Simulation summary

monoclinic MnNi5 (space group P2/m, #10); AM05; net magnetic moment μ 1.00 μ_B/atom
Ca2VO3 (space group Immm), +0.8% uniaxial strain along [010]; HLE16; net magnetic moment μ 0.00 μ_B/atom
cubic ScCo2Zr (space group Fm-3m, #225); r²SCAN+SOC; net magnetic moment μ 0.30 μ_B/atom
trigonal Ba3FeNb2O9 (space group P-3m1, #164); MS0; net magnetic moment μ 0.27 μ_B/atom
Heusler TiCo2Al (space group Fm-3m), +2.4% biaxial strain in the (001) plane; PBEsol; net magnetic moment μ 0.24 μ_B/atom [expt.: unstrained TiCo2Al (Fm-3m): saturation moment per atom 0.185 μB]
monoclinic InGaAlVAs4 (space group Pm, #6), uniaxially strained by +1.6% along [100]; PBEsol; net magnetic moment μ 0.25 μ_B/atom
cubic Mn3Al (space group Fm-3m, #225); r2SCAN (remark: not the ground state; doubtful); net magnetic moment μ 1.56 μ_B/atom
tetragonal Ru2Si3 (space group I4/mmm, #139); HSE06; net magnetic moment μ 0.33 μ_B/atom
tetragonal YTiSe (space group P4/nmm, #129); HSE06; net magnetic moment μ 0.29 μ_B/atom
tetragonal ZrVNi2Ge4 (space group P4mm, #99); r2SCAN; net magnetic moment μ 0.22 μ_B/atom
orthorhombic GdScO3, +3% axial strain along [100] at fixed cross-section; HSE06; net magnetic moment μ 1.40 μ_B/atom
TlErTe2 (space group R-3m); r2SCAN (remark: not the ground state; doubtful: the cell isn't fully relaxed); net magnetic moment μ 0.73 μ_B/atom
V2MoS5Te (space group P3m1), on the lattice of W2MoS5Te; rVV10; net magnetic moment μ 0.18 μ_B/atom
monoclinic MnCoNi10 (space group C2/m, #12); AM05; net magnetic moment μ 0.92 μ_B/atom
EuInAlGe2 (space group P3m1); PBEsol; net magnetic moment μ 1.38 μ_B/atom
Cs2MnCl4Br2 (space group I4/mmm); rSCAN; net magnetic moment μ 0.33 μ_B/atom
orthorhombic MnCd3O4 (space group Pmmm, #47); PBEsol (remark: not the ground state); net magnetic moment μ 0.61 μ_B/atom
tetragonal CdMnSn (space group P4/nmm, #129); TASK (remark: not the ground state); net magnetic moment μ 0.00 μ_B/atom
VGaF6 (space group R-3); PBEsol+SOC; net magnetic moment μ 0.25 μ_B/atom
trigonal VWSe2Te2 (space group P3m1, #156); r²SCAN+rVV10; net magnetic moment μ 0.16 μ_B/atom
rhombohedral BiFeB2O6 (space group R-3, #148); PBEsol (remark: not the ground state); net magnetic moment μ 0.50 μ_B/atom
tetragonal PtNi4 (space group I4/m, #87); HSE06; net magnetic moment μ 0.78 μ_B/atom
ZrWFe2 (space group P4/mmm); HSE06; net magnetic moment μ 0.84 μ_B/atom
ScTiInAl (space group I4/mmm), on the lattice of ZrScInAl; LDA; net magnetic moment μ 0.16 μ_B/atom
monoclinic Ge2MnTe4 (space group C2/m, #12); PBEsol; net magnetic moment μ 0.48 μ_B/atom
monoclinic Sr3CoO6 (space group C2/m, #12), constrained to the Ba3CoO6 lattice; LDA; net magnetic moment μ 0.29 μ_B/atom
cubic Co4HfV3 (space group Im-3m, #229); WC; net magnetic moment μ 0.85 μ_B/atom
hexagonal Mn3Ge (space group P63/mmc), +2.4% biaxial strain in the (0001) plane; HISS; net magnetic moment μ 3.29 μ_B/atom [expt.: unstrained Mn3Ge (D0_22, I4/mmm): saturation moment per atom 0.23 μB (298 K, composition Mn3.4Ge)]
triclinic Nd2W2O9 (space group P-1, #2); r²SCANh; net magnetic moment μ 0.46 μ_B/atom
CoZn (space group Pm-3m); LAK (remark: doubtful); net magnetic moment μ 0.79 μ_B/atom
monoclinic Rb3Cr3Se5S (space group Cm, #8); LDA; net magnetic moment μ 0.75 μ_B/atom
MnFe2Ge (space group Fm-3m); PBEsol; net magnetic moment μ 0.75 μ_B/atom [expt.: MnFe2Ge (alloy, P63/mmc): saturation moment per atom 1.375 μB (saturation magnetization)]